{"formula": "HfRuB2", "sg": "Pnma", "case": "(2 0 1) surface plane", "xc": "r2SCAN meta-GGA", "work function [eV]": 4.29}
{"formula": "Hf2IrN2", "sg": "I4/mmm", "case": "(1 1 0) surface plane", "xc": "r2SCAN meta-GGA", "work function [eV]": 3.45}
{"formula": "LaPt2Al3", "sg": "P6/mmm", "case": "(11-21) surface", "xc": "r2SCAN meta-GGA", "work function [eV]": 3.91}
{"formula": "LiMgPtSb", "sg": "F-43m", "case": "(100) surface", "xc": "r2SCAN+rVV10", "work function [eV]": 3.93}
{"formula": "CaZn2Al2", "sg": "I4/mmm", "case": "(2 1 3) surface plane", "xc": "r2SCAN meta-GGA", "work function [eV]": 3.62}
{"formula": "Pd7Ag6", "sg": "R-3m", "case": "(10-17) surface plane", "xc": "r2SCAN meta-GGA", "work function [eV]": 4.71}
{"formula": "BaAu", "sg": "Pnma", "case": "(1 0 1) surface plane", "xc": "r2SCAN meta-GGA", "work function [eV]": 2.21}
{"formula": "Nb", "case": "(2 1 1) surface plane", "xc": "r2SCAN+rVV10", "work function [eV]": 3.90, "experiment": "work function = 4.45 eV ((211) face)"}
{"formula": "GeV2O6", "sg": "P-1", "case": "(01-1) surface", "xc": "r2SCAN meta-GGA", "work function [eV]": 6.03}
{"formula": "ZrNb2Tc", "sg": "Immm", "case": "(1 1 2) surface plane", "xc": "r2SCAN meta-GGA", "work function [eV]": 4.33}
{"formula": "Nb2C", "sg": "P-3m1", "case": "(0001) surface plane", "xc": "r2SCAN+rVV10", "work function [eV]": 4.72}
{"formula": "Zr3Si", "sg": "P42/n", "case": "(1 1 1) surface plane", "xc": "r2SCAN+rVV10", "work function [eV]": 3.62}
{"formula": "W2Al", "sg": "I4/mmm", "case": "(1 0 3) surface plane", "xc": "r2SCAN meta-GGA", "work function [eV]": 4.66}
{"formula": "HfNiGe", "sg": "Pnma", "case": "(0 1 3) surface plane, treated as non-magnetic", "xc": "r2SCAN meta-GGA", "work function [eV]": 4.27}
{"formula": "Nb3Be2B4", "sg": "Cmmm", "case": "(010) surface", "xc": "r2SCAN meta-GGA", "work function [eV]": 4.71}
{"formula": "rocksalt LaSb", "sg": "Fm-3m", "case": "(1 0 0) surface plane", "xc": "DFT-LDA", "work function [eV]": 4.08}